[G0W0 from r2SCAN (with r2SCAN's spin-orbit coupling added)] Sr2BeSi2O7 (space group P-421m): theoretical smallest direct gap from G0W0 with spin-orbit coupling = 8.37 eV, theoretical offset of the smallest direct gap above the band gap in G0W0 with SOC = 0.22 eV
[r2SCANh] K7NaNb8O16F16 (space group P1) (remark: without LO-TO splitting): highest Γ-point phonon frequency = 982 cm⁻¹
[r2SCAN meta-GGA] AgGe2P3 (space group Cmc21): D_calc = 4.52 g cm⁻³, E_compound − E_competing phases = 129 meV per atom, cohesive energy = 3.38 eV per atom
[r2SCAN meta-GGA] Mo6IrGe (space group Pm-3), (201) surface: work function φ = 4.35 eV
[r2SCAN meta-GGA] magnesium mercury zinc phosphide MgHgZnP2 (space group I4_1/acd, tetragonal): D_calc = 5.50 g cm⁻³, E_compound − E_competing phases = 152 meV per atom, cohesive energy = 2.36 eV per atom
[HSE06 hybrid DFT] 3R-CuScO2, wavelength: 193: refractive index n at 193 nm from the HSE06 band structure = 1.79, Δn at 193 nm (HSE06 bands) = 0.246
[optB86b-vdW] BiZn(OH)Te2·5H2O (space group Cm, monoclinic): D_calc = 3.70 g cm⁻³, E_compound − E_competing phases = 37 meV per atom
[DFT (PBEsol)] cobalt phosphide Co3P (space group P4/nmm, tetragonal), (100) slab: work function φ = 4.81 eV
[r2SCAN meta-GGA] Cu2HgTiSe4 (space group P-42m), temperature: 300: lattice thermal conductivity along the c axis at 300 K (BTE, r2SCAN) = 1.30 W/m·K
[r2SCAN with spin-orbit coupling, by independent particles and with the shift to HSE06's gap, where absorption reaches 1 per μm] CaSnTe2 (space group C2/c), gap: HSE06, wavelength: 1064, thickness: 500 (remark: by direct transitions alone, 0.08 eV above the indirect gap): photon energy at which the absorption coefficient reaches 1 μm⁻¹ with spin-orbit coupling = 1.65 eV
[r2SCAN+rVV10] tungsten telluride WTe5 (space group Cmcm, orthorhombic), (010) slab: surface energy γ = 0.16 J/m^2
[r2SCAN+U] lithium palladium chromium oxide LiPdCrO4 (space group Imma, orthorhombic): mean atomic volume = 11.3 Å³/atom
[r2SCAN meta-GGA] titanium niobium carbide Ti2NbC3 (space group P-3m1, trigonal), (01-12) slab: surface energy γ = 1.61 J/m^2
[HSE06 hybrid DFT] cryolite-type Na3CrF6: mean atomic volume = 12.5 Å³/atom [expt.: volume 12.39 Å³/atom (diffraction)]
[r2SCAN+U] magnesium nickel oxide MgNi3O4 (space group Pm-3m, cubic): net magnetic moment μ = 0.00 μB/atom
[r2SCAN meta-GGA] silver copper tantalum telluride Ag2CuTaTe4 (space group P-42m, tetragonal): mean atomic volume = 30.9 Å³/atom